MoTe2, 2D form, -1.2% biaxial strain in its plane by Stillinger-Weber (force field) => min. optical phonon freq. at Γ (imag. as negative) 116.7 cm⁻¹
GaLaAs (I-4m2), -3% biaxial strain in the (100) plane by PET-OMat-S (machine-learned potential) => V/N 23.6 Å³ per atom
WMoS3Se, sheet by GFN1-xTB (tight binding) => mean in-plane stiffness (2D Young's modulus) 94.28 N/m
Al2GaN3 (P3m1), P3m1 order with 17% unlike pairs by rSCAN (remark: doubtful: it includes the strain energy of another functional's geometry) => formation energy -1.37 eV per atom
LiOH (R3m), -4.5% uniaxial strain along [0001] by GGA-PBE => V/N 7.7 Å³ per atom; vs experiment: unstrained LiOH (P4/nmm): volume = 9.08 Å³/atom (diffraction)
GaGe2BiSe5 (P3m1) by DFT-LDA => electronic density of states near the Fermi level (within about 0.2 eV) 0.298 states/eV per atom
Sr2ZrTiO6 (Fm-3m) by WC (remark: doubtful: it includes the strain energy of another functional's geometry) => formation energy -3.29 eV per atom
Zr2HfN3 (I4/mmm), +0.8% uniaxial strain along [001] by GGA-PBEsol => electronic density of states near the Fermi level (within about 0.2 eV) 0.311 states/eV per atom, E(ε) − E(0) 1.201 meV per atom, uniaxial stress (+ tensile, − compressive) 4.301 GPa
AgHf2 (I4/mmm), at 1.5 GPa by MACE-MPA-0 (machine-learned potential) => min. optical phonon freq. at Γ (imag. as negative) 108.5 cm⁻¹
In2ZnSnO4 (P-3m1) by MACE-MPA-0 (machine-learned potential) (remark: doubtful: it relaxed to a cell whose proportions differ from the given one's by over 8%) => V/N 18.3 Å³ per atom
cubic VC, at 6 GPa by GFN1-xTB (tight binding) => V/N 8.5 Å³ per atom; vs experiment: VC (Fm-3m) at ambient pressure: volume = 9.14 Å³/atom (diffraction)
WRe3B8 (Imm2), +2.4% biaxial strain in the (001) plane, other dimensions held by PET-OMAD-S (machine-learned potential) => E(ε) − E(0) 26.80 meV per atom, mean biaxial stress (tension positive) 18.73 GPa
SnCdO2 (P4mm), at 0.5 GPa by rev-vdW-DF2 => calculated lowest direct band-gap energy E_dir 1.147 eV
Sn2CsAsBr2 (P-6m2) by GGA-PBE => isotropic shear modulus μ (Hill approximation) 11.00 GPa, aggregate Young's modulus Y (VRH) 28.93 GPa, elastic tensor component C11 34.17 GPa, elastic tensor component C12 19.78 GPa, elastic tensor component C13 19.18 GPa, elastic tensor component C33 54.71 GPa
CoBa2HgO4 (P4/mmm) by RPBE => net magnetic moment μ 0.24 Bohr magnetons per atom
Mo2W2SSe7 (Cm) by HSE06@PBE => calculated band gap 1.21 eV
Sc3GaN4 (I4/mmm) by GGA-PBE => theoretical density 4.855 g cm⁻³, average nearest-neighbor distance 2.218 Å, a-axis lattice constant 4.480 Å, cell length c 8.883 Å, average nearest-neighbor distance at the 6-coordinate Ga site 2.229 Å
Ga2InBN4 (Pm) by GGA-PBEsol => V/N 10.8 Å³ per atom
Mo4S5Se3 (Pm), Pm order with 35% unlike pairs by HSE (remark: doubtful: it includes the strain energy of another functional's geometry) => E − E(Pm order, 50% unlike pairs) 7.646 meV per atom
rhombohedral AlBiO3 by AM05 => conduction-band effective mass 0.41 mₑ
ZrN (P63/mmc) by r²SCAN (remark: doubtful) => mean magnitude of the group velocity on the Fermi surface 4.667 10⁵ m/s
t-ZrO2 by PBE+U => calculated band gap 3.95 eV; vs experiment: band gap = 5.8 eV (tetragonal)
MoRuN2 (R-3m), at 8 GPa by PBE+SOC => electronic density of states near the Fermi level (within about 0.2 eV) 0.695 states/eV per atom, mean magnitude of the group velocity on the Fermi surface 4.508 10⁵ m/s
Sn2TeS (P4/mmm) by GGA-PBE => V/N 29.2 Å³ per atom